{"compound": "strontium azide", "space_group": "I4_1/amd", "method": "r2SCAN", "volume [Å³/atom]": 15.6}
{"compound": "Ga4GeSiTe2", "space_group": "I-4", "method": "r2SCAN", "volume [Å³/atom]": 26.2}
{"compound": "high-temperature hexagonal barium aluminate", "method": "r2SCAN", "volume [Å³/atom]": 14.9, "measured": "volume = 14.88 Å³/atom (diffraction)"}
{"compound": "umangite (Cu3Se2)", "method": "r2SCAN", "volume [Å³/atom]": 17.4, "measured": "volume = 17.56 Å³/atom (diffraction)"}
{"compound": "ω-tungsten diboride", "method": "r2SCAN", "volume [Å³/atom]": 9.1, "measured": "volume = 8.91 Å³/atom (diffraction)"}
{"compound": "pyrargyrite silver thioantimonite", "method": "r2SCAN", "volume [Å³/atom]": 22.8, "measured": "volume = 21.94 Å³/atom (diffraction)"}
{"compound": "CsCrF6", "space_group": "R-3", "method": "r2SCAN+rVV10", "volume [Å³/atom]": 15.9}
{"compound": "ThSnSe", "space_group": "I4/mmm", "method": "PBEsol", "volume [Å³/atom]": 25.6}
{"compound": "HfGeO4", "space_group": "I41/a", "method": "r2SCAN", "volume [Å³/atom]": 10.3, "measured": "volume = 10.34 Å³/atom (diffraction)"}
{"compound": "LuAc2CoO6", "space_group": "R-3", "method": "r2SCAN+U", "volume [Å³/atom]": 13.2}
{"compound": "cesium hexabromoniobate(V)", "space_group": "F-43m", "method": "r2SCAN+rVV10", "volume [Å³/atom]": 36.9}
{"compound": "Pt4Zn3Ge5", "space_group": "P-43m", "method": "r2SCAN", "volume [Å³/atom]": 17.6}
{"compound": "Tl5O2Br", "space_group": "P2_1/m", "system": "spin-unpolarized", "method": "r2SCAN+rVV10", "volume [Å³/atom]": 25.3}
{"compound": "ZrNiPt2", "space_group": "Cmcm", "method": "r2SCAN", "volume [Å³/atom]": 15.2}
{"compound": "Cs3Ag2Pb2Cl9", "space_group": "Cmce", "method": "r2SCAN", "volume [Å³/atom]": 33.1}
{"compound": "α-silicon nitride", "space_group": "P31c", "method": "HSE06", "volume [Å³/atom]": 10.4, "measured": "volume = 10.49 Å³/atom (diffraction)"}
{"compound": "HgHfF6", "space_group": "I4/m", "method": "r2SCAN", "volume [Å³/atom]": 19.0}
{"compound": "TlAgZnTe2", "space_group": "I-4m2", "method": "r2SCAN+rVV10", "volume [Å³/atom]": 27.7}
{"compound": "Mg2Al2PbC2", "space_group": "P-3m1", "system": "no spin", "method": "r2SCAN+rVV10", "volume [Å³/atom]": 14.9}
{"compound": "gold(I) nitride", "space_group": "Pm-3m", "method": "r2SCAN", "volume [Å³/atom]": 19.6}
{"compound": "ThCl4", "space_group": "I41/a", "method": "r2SCAN+rVV10", "volume [Å³/atom]": 26.4, "measured": "ThCl4 (I41/amd): volume = 26.98 Å³/atom (diffraction)"}
{"compound": "Ir2ZnAl", "space_group": "P4/mmm", "method": "r2SCAN", "volume [Å³/atom]": 13.4}
{"compound": "SrCa2H6", "space_group": "P-3m1", "method": "r2SCAN+rVV10", "volume [Å³/atom]": 14.2}
{"compound": "lithium metaborate", "space_group": "C2", "method": "r2SCAN", "volume [Å³/atom]": 8.0, "measured": "LiBO2 (P21/c): volume = 9.26 Å³/atom (diffraction)"}
{"compound": "NiSi3P4", "space_group": "I-42m", "method": "r2SCAN+rVV10", "volume [Å³/atom]": 17.2, "measured": "volume = 17.22 Å³/atom (diffraction)"}
{"compound": "LiTi2N3", "space_group": "Immm", "system": "no spin", "method": "r2SCAN", "volume [Å³/atom]": 12.1}
{"compound": "LiFeAl2", "space_group": "Fm-3m", "method": "r2SCAN", "volume [Å³/atom]": 13.3}
{"compound": "tetragonal molybdenum monoboride", "system": "spin-unpolarized", "method": "r2SCAN", "volume [Å³/atom]": 10.3, "measured": "MoB (I41/amd): volume = 10.23 Å³/atom (diffraction)"}
{"compound": "Tb2Ni3Si10", "space_group": "Cmmm", "method": "r2SCAN", "volume [Å³/atom]": 15.8}
{"compound": "Cs2CdTiSe4", "space_group": "Imm2", "method": "r2SCAN", "volume [Å³/atom]": 36.7}
{"compound": "RbLi3Br4", "space_group": "I-42m", "method": "r2SCAN", "volume [Å³/atom]": 28.3}
{"compound": "LiSbO3", "space_group": "R3c", "method": "r2SCAN", "volume [Å³/atom]": 10.2, "measured": "LiSbO3 (Pnna): volume = 10.78 Å³/atom (diffraction)"}